Calculated properties

MgZnSnGeO6 (R3), at 6 GPa by PBEsol => atomic volume 10.3 Å³/atom
monoclinic sodium nickel oxide by PBE (remark: not the ground state) => atomic volume 10.2 Å³/atom; vs observed: volume 9.98 Å³/atom (diffraction)
FeSb (P63/mmc) by CHGNet 0.3.0 (machine-learned potential) => atomic volume 17.6 Å³/atom
cubic KBO<sub>2</sub> (potassium metaborate) (#227) by PBEsol => atomic volume 10.1 Å³/atom; vs observed: KBO2 (R-3c): volume 14.37 Å³/atom (diffraction)
Ga3AlN4 (P3m1), -0.8% uniaxial strain along [0001] by PET-OMAD-S (machine-learned potential) => atomic volume 11.1 Å³/atom
hexagonal N6 Nb5 Ta1 (#187), biaxial ε<sub>∥</sub> = +1.2%, (0001) plane by PBE => atomic volume 10.9 Å³/atom
matlockite-type BaFCl (P4/nmm) by PBEsol => atomic volume 22.8 Å³/atom; vs observed: volume 23.56 Å³/atom (diffraction)
orthorhombic Gd2 N3 Ti1 (#71), biaxial ε<sub>∥</sub> = -1%, (100) plane by SevenNet-0 (machine-learned potential) => atomic volume 13.1 Å³/atom
β-tin selenide by LDA => atomic volume 25.1 Å³/atom; vs observed: SnSe (Fm-3m): volume 27.27 Å³/atom (diffraction)
monoclinic ordered W<sub>0.5</sub>Mo<sub>0.5</sub>N (#9), biaxial ε<sub>∥</sub> = -1%, (001) plane by SevenNet-0 (machine-learned potential) => atomic volume 10.2 Å³/atom
orthorhombic Al1 Ga1 In1 N3 (#44) by RPBE => atomic volume 10.8 Å³/atom
orthorhombic ordered Sn<sub>0.125</sub>Ge<sub>0.875</sub> (#25) by LDA => atomic volume 23.6 Å³/atom
monoclinic Ge1 Hf2 O6 (#5), biaxial ε<sub>∥</sub> = +2.4%, (100) plane by PBE => atomic volume 22.3 Å³/atom
cubic Fe1 Ni1 (#221) by PET-OMat-S (machine-learned potential) => atomic volume 11.4 Å³/atom; vs observed: Fe1 Ni1 (P4/mmm): volume 11.49 Å³/atom (diffraction)
rock-salt NaCl (Fm-3m) by MACE-MPA-0 (machine-learned potential) => atomic volume 23.3 Å³/atom; vs observed: volume 22.19 Å³/atom (diffraction)
cubic V (vanadium) (#229), under 1.5 GPa by WC => atomic volume 12.9 Å³/atom; vs observed: V (Im-3m) at ambient pressure: volume 13.86 Å³/atom (diffraction)
MoCrS2Se2 (P3m1), +2.4% biaxial strain in the (0001) plane by rev-vdW-DF2 => atomic volume 18.9 Å³/atom
cubic C1 Hf4 N3 (#221) by SCAN => atomic volume 11.6 Å³/atom
CaCu5-type LaCu<sub>5</sub> (#191) by PBEsol => atomic volume 15.1 Å³/atom
AuCu3-type YSn<sub>3</sub> (#221) by r2SCAN => atomic volume 25.9 Å³/atom
monoclinic ordered Zr<sub>0.5</sub>Ti<sub>0.5</sub>Cl<sub>4</sub> (#3) by LDA => atomic volume 23.5 Å³/atom
CsCl-type ScAl by r2SCAN => atomic volume 19.1 Å³/atom
rhombohedral Ir1 Li2 O6 Os1 (#148) by PBE => atomic volume 10.1 Å³/atom
cubic Co (cobalt) (#225) by EAM (force field) => atomic volume 11.2 Å³/atom; vs observed: volume 11.13 Å³/atom (diffraction)